DFT results

Within LAK, alamosite (PbSiO₃) is found to have a volume of 15.3 Å3/atom. Experimentally, it has a volume of 14.93 Å³/atom (diffraction).

zircon-type LuVO₄ (I4₁/amd, tetragonal) was studied in DFT (PBE), where its volume equals 13.1 Å3/atom. Experiment gives LuVO4 (I41/amd) a volume of 12.80 Å³/atom (298 K, diffraction).

beta-GeTe was studied in HSE06 hybrid DFT, where its volume equals 26.4 Å3/atom. When it is measured, the volume is 27.16 Å³/atom (diffraction).

EuZn₂P₂ (P3̄m1, trigonal) was studied in LAK, where its volume equals 20.5 Å3/atom.

Within LAK, pseudobrookite MgTi₂O₅ is found to have a volume of 11.5 Å3/atom. As measured, it has a volume of 11.37 Å³/atom (diffraction).

Within PBE+U, kotoite-type Ni₃(BO₃)₂ is found to have a volume of 9.5 Å3/atom. When Ni3(BO3)2 (Pnnm) is measured, the volume is 9.07 Å³/atom (diffraction).

Within HSEsol, Cs₂ZnGe₃Se₈ (P2₁2₁2₁, orthorhombic) is found to have a volume of 30.6 Å3/atom. In experiments on Cs2ZnGe3Se8 (P212121), the volume is 30.14 Å³/atom (293 K, diffraction).

Within optB88-vdW, ThCr2Si2-type BaPd₂As₂ is found to have a volume of 21.6 Å3/atom.